First-principles data

* Na2BeF4 (disodium tetrafluoroberyllate) (Fddd): DFT-r2SCAN V/N 11.8 Å³/atom; vs experimental value: Na2BeF4 (P21/c): volume 12.51 Å³/atom (diffraction)
* LiZnVO4 (lithium zinc vanadate) (P4_122): DFT-r2SCAN magnetic moment 0.00 μ_B/atom
* Br3 Cl1 Sr2 (Pn-3m): DFT-HSE06 computed band gap Eg 5.62 eV
* Pb1 Pt1 S2 (Cmc2_1): DFT-r2SCAN formation enthalpy -0.47 eV atom⁻¹